DFT results

At the MACE-MPA-0 (machine-learned potential) level, ZnCdIn4S8 [F-43m] shows a G_Hill of 24.15 GPa, a Young's modulus (Voigt–Reuss–Hill average) of 64.71 GPa, a highest phonon frequency at q = 0 for the cell used in the calculation of 349.7 cm-1, an E_mix (ref. ZnIn2S4 and CdIn2S4, both Fd-3m) of 5.286 meV/atom, a VRH Poisson's ratio of 0.340 and a polycrystalline longitudinal sound velocity of 4.629 km/s.

At the HSE06@PBE level, substitutional Sn on the Ge site (site 2 of 2) in monoclinic GeSi4 [Cm] (1 in every 6 substituted) shows a calculated largest spacing between adjacent energy levels near the Fermi level of 1.017 eV and a calculated HOMO-LUMO gap of 1.017 eV. Experimentally, Si0.8Ge0.2 (alloy, amorphous) has an optical gap of 1.62 eV (film, hydrogenated (a-Si1-xGex:H), glow discharge).

At the PBEsol level, the cubic ScMg3 (111) surface [Pm-3m] (10.3 Å thick layer) shows an E_surf of 0.94 J m-2.

According to LDA, a neutral vacant Br site in B1 NaBr (supercell size: 32 atoms, chemical potential limit: Na-rich) (remark: doubtful: it includes the strain energy of another functional's geometry) has an E_f of 0.98 eV.

At the PBE level, tetragonal AuLiO [I4/mmm] shows a unit-cell edge length a of 9.182 angstrom, a lattice parameter c of 3.939 angstrom, a calculated density of 8.796 g/cm³, a mean nearest-neighbour distance of 2.023 angstrom and a minimum nearest-neighbour distance of 1.992 angstrom.

According to r²SCAN+rVV10, a neutral vacant O site (next to 2 Mg and 4 Ni) in monoclinic NiMgO2 [C2/m] (vs. pure elements, 24 atoms/cell) (remark: doubtful: it includes the strain energy of another functional's geometry) has an E_f of 5.11 eV.

At the LDA level, the (010) surface of Al5PAs3Sb [Cm] (6.1 Å film) shows a valence band maximum below the vacuum level of 5.30 eV.

According to PBE, SrCaHf2O6 [I-42m] has a hole effective mass m_h* harmonically averaged over directions of 1.082 m₀.

At the SevenNet-0+D3(BJ) (machine-learned potential) level, monoclinic Hg5CdS6 [Pm] shows a cell volume per atom of 25.9 Å³/atom.

According to PBE+D3(BJ), a sheet of SnZnTe2 [R3m] (2 layers) has a cleavage energy of 0.44 J m-2.

According to PBE, the orthorhombic VWO4 (100) surface [Cmmm] (6.6 Å thick layer) has an average DOS within approximately ±0.2 eV of the Fermi level of 0.292 states/eV per atom, a DOS spin polarization near E_F of 47.00 % and a maximum atom-resolved spin moment of 0.998 Bohr magnetons.

At the PBEsol level, an atomically thin sheet of MgBr2 shows a mean in-plane stiffness (2D Young's modulus) of 29.39 N/m.

According to vdW-DF, the orthorhombic WTa (100) surface [Cmmm] (9.7 Å thick layer) (remark: doubtful: it includes the strain energy of another functional's geometry) has an E_surf of 3.45 J m-2.

At the RPBE level, a (111)-oriented slab of Sr3Ca (~14 Å thick) shows a work function Φ of 2.62 eV.

At the PBE level, the beta-TeO3 (11-20) surface (5.1 Å thick layer) shows an E_vac − E_CBM of 7.84 eV.

At the PBEsol level, cubic MnKCsH6 [F-43m] (remark: doubtful) shows a hole effective mass m_h* harmonically averaged over directions of 1.726 m₀.

At the LDA level, an atomically thin sheet of hexagonal BP [P63/mmc] (number of layers: 3) (remark: doubtful: the gap is so narrow that the bands may be crossed or inverted) shows a calculated energy gap of 0.03 eV. In experiments on bulk BP (F-43m), the band gap is 2.1 eV.

According to HSE06, rhombohedral Ga2In3P2As3 [R3m] has a calculated lowest direct bandgap of 0.653 eV.

According to r²SCAN, the cubic Te (111) surface [Pm-3m] (10.9 Å thick layer) (remark: doubtful) has an average DOS within approximately ±0.2 eV of the Fermi level of 0.113 states/eV per atom.

At the PBE level, the (110) surface of galena (PbS) [Fm-3m] (8.3 Å thick layer) shows a valence band maximum below the vacuum level of 4.44 eV. Experimentally, PbS (Fm-3m) has an ionisation energy of 5 eV (photoemission threshold).

At the PBEsol level, a neutral Al vacancy (next to 1 Al and 3 Se) in a sheet of Al2SeS (36-atom cell, from the pure elements) shows an E_f of 2.49 eV.

At the revPBE+D3(BJ) level, hexagonal GaSe [P63/mmc] (remark: doubtful: it includes the strain energy of another functional's geometry) shows a ΔH_f of -0.40 eV/atom. Experiment gives GaSe (phase not stated) a formation enthalpy of -35 kcal/mol, or -0.759 eV/atom (298 K, combustion calorimetry).

According to PBE, the orthorhombic PtCeSi2 (001) surface [Cmcm] (8.5 Å thick layer) has a maximum atom-resolved spin moment of 0.667 Bohr magnetons.

At the PBE+D2 level, an atomically thin sheet of rhombohedral NiClBr [R3m] (1 ML) (remark: doubtful) shows an E_vac − E_CBM of 5.05 eV.

At the HSE06@PBE level, zinc-blende GaP [F-43m] shows a calculated energy gap of 2.32 eV. In the lab, GaP (F-43m) shows a band gap of 2.24 eV (300 K).

According to PBEsol, cubic GaCd3Pt2 [Pn-3m] has a cell volume per atom of 20.4 Å³/atom.

According to PBEsol, the orthorhombic NbTiO4 (100) surface [Cmmm] (13.2 Å thick layer) has an average DOS within approximately ±0.2 eV of the Fermi level of 0.495 states/eV per atom.

According to r²SCAN, rhombohedral PbSi9 [R3m] has a ΔH_f of 0.15 eV/atom.

At the PBEsol level, a neutral vacant N site (site 4 of 6) in monoclinic ZrHfN2O [Cm] (vs. pure elements, 30 atoms/cell) shows an E_f of 3.65 eV.

According to LDA, the tetragonal gamma-AlLiO2 (001) surface (4.7 Å thick layer) has a valence band maximum below the vacuum level of 6.41 eV.

According to RPBE, substitutional P on the C site (site 5 of 5) in rhombohedral SnSi4C5 [R3m] (1 in every 15 substituted) (remark: doubtful) has a calculated largest spacing between adjacent energy levels near the Fermi level of 0.876 eV.

At the HSE06@PBE level, the (010) surface of Ga2AlAs3 [Imm2] (12.1 Å film) shows a calculated lowest direct bandgap of 1.980 eV.